Calculated properties

| Crystal | Space group | System | experimental value | Method | Remark | Result |
|---|---|---|---|---|---|---|
| willemite-II silicon nitride | I$\bar{4}$3d, cubic | +3% biaxial strain in the (111) plane, other dimensions held | - | GFN1-xTB (tight binding) | - | elastic strain energy 28.50 meV per atom; mean in-plane stress σ$_{∥}$ (positive = tensile) 13.72 GPa |
| ordered In$_{1.5}$Ga$_{0.5}$O$_{3}$ | R3, rhombohedral | +2.4% biaxial strain in the (0001) plane | - | DFT (PBE) | - | cell parameter a 5.579 Å; c-axis length 14.13 Å; D$_{calc}$ 6.671 g/cm^3; average distance from each atom to its closest neighbor 2.099 Å; shortest center-to-vertex distance in the O coordination polyhedron 2.019 Å; longest O bond length in the first coordination shell 2.335 Å |
| sulphur (S) | P3$_{2}$21, trigonal | - | S (amorphous, glassy): Poisson's ratio 0.379 (273 K) | PET-MAD-S 1.6 (machine-learned potential) | doubtful: it relaxed to a cell whose proportions differ from the given one's by over 8% | single-crystal elastic constant C44 3.97 GPa; Hill-averaged Poisson ratio 0.300 |
| ordered W$_{0.5}$Mo$_{0.5}$ | Cmmm, orthorhombic | +1.6% uniaxial strain along [001] | - | EAM (force field) | - | elastic strain energy 4.561 meV per atom; stress along the uniaxial loading direction (positive for tension) 5.782 GPa |
| ordered Ga$_{0.5}$Al$_{0.5}$P | P3m1, trigonal | - | - | PBEsol+D3(BJ) | - | average electron effective mass 0.35 m_e |
| ordered Ga$_{0.8}$Al$_{0.2}$P$_{0.4}$Sb$_{0.6}$ | R3m, rhombohedral | - | - | PET-OMat-S (machine-learned potential) | - | modulus of rigidity (Hill average) 31.37 GPa; Young's modulus (Voigt–Reuss–Hill average) 78.55 GPa; single-crystal elastic constant C11 97.57 GPa; single-crystal elastic constant C12 33.22 GPa; single-crystal elastic constant C13 25.24 GPa; single-crystal elastic constant C33 112.8 GPa |
| B2 thorium monophosphide | - | - | - | r2SCAN+D3(BJ)-ATM | - | density of states within about 0.2 eV of the Fermi energy 0.725 states/eV per atom; mean carrier speed at the Fermi energy 5.230 10⁵ m/s |
| Au3AsS3 | R3m | - | - | DFT (r2SCAN) | - | directionally averaged hole effective mass (harmonic mean) 1.327 m_e |
| lanthanum manganese silicide LaMn$_{3}$Si$_{2}$ | P6/mmm, hexagonal | spins ferromagnetic | - | DFT (PBEsol) | - | formation energy from the elements -0.40 eV/atom |
| TiWO5 | I4mm | - | - | LAK | doubtful: it includes the strain energy of another functional's geometry | formation energy from the elements -2.63 eV/atom |
| V2OF5 | P32 | - | - | PBE+U | - | formation energy from the elements -3.06 eV/atom |
| barium bismuth tantalum oxide Ba$_{2}$BiTaO$_{6}$ | P4/mmm, tetragonal | - | - | DFT (r2SCAN) | - | mean atomic volume 15.9 Å3/atom |
| HfSi7C8 | Pm | - | - | TPSS | - | average electron effective mass 0.59 m_e |
| V-Cu compound V$_{13}$Cu$_{3}$ | P4/mmm, tetragonal | - | - | DFT (PBE) | - | density of states within about 0.4 eV of the Fermi energy 1.224 states/eV per atom |
| ordered MoS$_{0.25}$Se$_{1.75}$ | Cm, monoclinic | +0.8% uniaxial strain along [010] | - | PET-OMat-S+D3(BJ) (machine-learned potential) | - | elastic strain energy 0.633 meV per atom; stress along the uniaxial loading direction (positive for tension) 1.267 GPa |
| indium(I) iodide (InI) | F$\bar{4}$3m, cubic | - | InI (Cmcm): formation enthalpy -0.6027 eV/atom (298 K) | DFT (PBE) | - | formation energy from the elements -0.48 eV/atom |
| Zr3N4 | Fd-3m | - | Zr3N4 (cubic (c-Zr3N4), I-43d): band gap 1.6 eV | HSE06@PBE | - | theoretical lowest direct band-gap energy E$_{dir}$ 1.950 eV |
| orthorhombic platinum silicide | Pnma, orthorhombic | - | - | LDA (VWN) | - | density of states within about 0.2 eV of the Fermi energy 0.224 states/eV per atom |
| HfGe3O8 | Cmmm | -2.4% biaxial strain in the (001) plane | - | DFT (r2SCAN) | - | longest Ge bond length in the first coordination shell 1.934 Å; relative change in the (001) interplanar spacing 1.691 % |
| cubic perovskite cesium lead trichloride | - | - | - | DFT (PBEsol) | - | formation energy from the elements -1.55 eV/atom |
| Sc4AlGaN6 | P4/nmm | +1.5% biaxial strain in the (100) plane | - | DFT (PBEsol) | - | c-axis length 26.52 Å; D$_{calc}$ 4.622 g/cm^3; average distance from each atom to its closest neighbor 2.152 Å; shortest center-to-vertex distance in the Sc coordination polyhedron 2.130 Å; longest Sc bond length in the first coordination shell 2.351 Å; relative change in the (100) interplanar spacing -0.653 % |
| nickel(II) iodide (NiI$_{2}$) | C2/m, monoclinic | -1.6% uniaxial strain along [100] | NiI2 (C2/m): a = 6.765, b = 3.919 Å (quoted from Kuindersma, on the paper's own axes); unstrained NiI2 (CdCl2 type, R-3m): density 5.834 g/cm³ (298 K) | rVV10 | - | cell parameter a 6.780 Å; b lattice parameter 4.007 Å; c-axis length 6.501 Å; D$_{calc}$ 5.877 g/cm^3; average distance from each atom to its closest neighbor 2.741 Å; shortest center-to-vertex distance in the I coordination polyhedron 2.741 Å |
| copper bismuth oxide CuBiO$_{2}$ | P4mm, tetragonal | - | - | DFT (PBEsol) | - | D$_{calc}$ 9.047 g/cm^3; average distance from each atom to its closest neighbor 2.105 Å; cell parameter a 4.025 Å; c-axis length 3.451 Å; mean distance d$_{avg}$ of the 4 nearest atoms from the Cu site 2.036 Å |
| lanthanum lutetium aluminum oxide LaLuAl$_{2}$O$_{6}$ | P4/nbm, tetragonal | on the lattice of LaBiAl2O6 | - | DFT (PBEsol) | - | average distance from each atom to its closest neighbor 1.997 Å; mean distance d$_{avg}$ of the 12 nearest atoms from the Lu site 2.639 Å |
| Fe3Co2 | Fmmm | - | - | PET-OMat-S (machine-learned potential) | - | formation energy from the elements 0.01 eV/atom |
| antiperovskite Sc3InN | Pm-3m | -1.5% biaxial strain in the (001) plane | - | PET-MAD-S 1.6 (machine-learned potential) | - | lowest optical phonon frequency at Γ (imaginary shown as negative) 154.2 cm-1 |
| AgAlOSe | Pmm2, orthorhombic | at 2 GPa | - | PBEsol+D3(BJ) | - | density of states within about 0.2 eV of the Fermi energy 0.318 states/eV per atom; mean carrier speed at the Fermi energy 4.898 10⁵ m/s |
| Pt-Cu compound PtCu | P$\bar{6}$m2, hexagonal | - | - | DFT (PBEsol) | - | formation energy from the elements -0.13 eV/atom |
| TaCrN2 | P-3m1 | on the lattice of TaMoN2 | - | DFT (LDA) | - | density of states within about 0.2 eV of the Fermi energy 0.635 states/eV per atom; mean carrier speed at the Fermi energy 3.642 10⁵ m/s; maximum atom-resolved spin moment 0.000 Bohr magnetons |
| Pb$_{6}$OS$_{5}$ | C2/m, monoclinic | - | - | DFT (PBE) | - | mean atomic volume 25.4 Å3/atom |
| Ir-Cu-Al compound IrCuAl$_{6}$ | P$\bar{6}$m2, hexagonal | at 2.5 GPa | - | PET-MAD-S 1.6 (machine-learned potential) | - | mean atomic volume 15.0 Å3/atom |
| CrMnPBi | P3m1, trigonal | - | - | DFT (PBEsol) | - | D$_{calc}$ 8.656 g/cm^3; average distance from each atom to its closest neighbor 2.457 Å; cell parameter a 3.445 Å; c-axis length 6.473 Å; mean distance d$_{avg}$ of the 6 nearest atoms from the Bi site 2.800 Å |